Calculated properties

Compound; Symmetry; Case; experiment; Theory; Remark; Result
Ni₄Au₂CuAgPb₈; C2/m, monoclinic; pressure: 3 GPa; -; r2SCAN meta-GGA; -; average volume per atom 20.5 Å³ per atom
CaIrO3-type MgGeO₃; -; (100) biaxial strain, ε = -2%; unstrained MgGeO3 (Pbca): optical gap 5.68 eV (polycrystal, 295 K, diffuse reflectance); HSE06 hybrid DFT; -; calculated band gap 4.96 eV
InScPt₂Ga₂; P3̄m1, trigonal; pressure: 7.5 GPa; -; MACE-MPA-0 (machine-learned potential); -; average volume per atom 16.5 Å³ per atom
SbCl5; P63/mmc; -; -; rev-vdW-DF2; -; ΔE_f -0.77 eV/atom
ZnGa₂S₄; P3̄m1, trigonal; pressure: 4 GPa; -; HSE06+D3; -; volume change -8.712 %
Cs2NbO3F; I4mm; -; -; SevenNet-0 (machine-learned potential); -; wavenumber of the lowest-lying optical phonon at the Brillouin zone centre (negative if imaginary) -174.8 cm⁻¹
K₂PdS₂; Immm, orthorhombic; -; -; HSE06 hybrid DFT; -; calculated band gap 2.26 eV
SnPtS₄; P4̄m2, tetragonal; -; -; MVS; doubtful; harmonic mean of the directional hole effective masses 1.112 m_0
Na₂AgF₃; P3̄m1, trigonal; -; -; PBEsol0; -; calculated lowest direct bandgap 4.604 eV
Ba3ZrTi2O9; Amm2; +1% biaxial strain in the (001) plane; -; DFT (PBEsol); -; calculated band gap 2.02 eV
ZnSe; I4/m; -; ZnSe (F-43m): band gap 2.6 eV (300 K); HSE06 hybrid DFT; -; calculated band gap 2.38 eV
WAs2; I4/mcm; -; -; rev-vdW-DF2; -; compression modulus 156 GPa
Ca₂MnS₃; P3̄m1, trigonal; in the unit cell of Ca₂MgS₃; -; DD-PBE0; -; net magnetic moment μ 0.83 Bohr magnetons per atom
rhombohedral BaBiO₃; R3̄, rhombohedral; -; -; DFT (PBEsol); -; energy difference ΔE with respect to the C2/m phase 1.70 meV atom⁻¹
AsS₂; Pa3̄, cubic; -; -; PET-MAD-S 1.6 (machine-learned potential); doubtful: it includes the strain energy of another functional's geometry; energy difference ΔE with respect to the P21 phase 372.8 meV atom⁻¹
PdCu₂Si; I4/mmm, tetragonal; -; -; WC; doubtful: it includes the strain energy of another functional's geometry; ΔE_f -0.25 eV/atom
Co₄PdCu; P6̄, hexagonal; -; -; HSEsol; -; calculated band gap 0.00 eV
NaSnBr₃; P1, triclinic; -; -; r²SCAN+rVV10; -; electron band mass 0.55 m_0
K₂SrSb₂O₇; I4/mmm, tetragonal; -; -; MACE-MPA-0 (machine-learned potential); -; wavenumber of the lowest-lying optical phonon at the Brillouin zone centre (negative if imaginary) 92.52 cm⁻¹
KB₆; Pm3̄m, cubic; -; -; DFT (PBEsol); -; calculated band gap 0.00 eV
HfTiVSe₆; Cm, monoclinic; -1.5% uniaxial deformation along [010]; -; rev-vdW-DF2; -; "mean density of states in a window of roughly ±0.2 eV centred on E_F 0.531 states/eV per atom; spin polarization P close to the Fermi level 59.59 %; largest atomic spin magnetic moment 1.029 μ_B; elastic strain energy 1.548 meV atom⁻¹; σ (uniaxial, tension positive) -1.461 GPa"
SnGeSeTe; Pmmm; -; -; HSE06 hybrid DFT; -; calculated band gap 0.00 eV
Ti₈NiZn₃; P4/mmm, tetragonal; -; -; PET-OMat-S (machine-learned potential); -; "single-crystal elastic constant C44 90.57 GPa; Poisson's ratio (Hill) 0.299; longitudinal wave velocity of the polycrystalline aggregate 5.664 km s⁻¹; transverse wave speed c_T in a polycrystalline solid 3.031 km s⁻¹; Debye temperature Θ_D from the average sound velocity 400.9 K"
Nb₂WTiO₈; Cmmm, orthorhombic; -; -; r2SCAN meta-GGA; -; calculated band gap 0.00 eV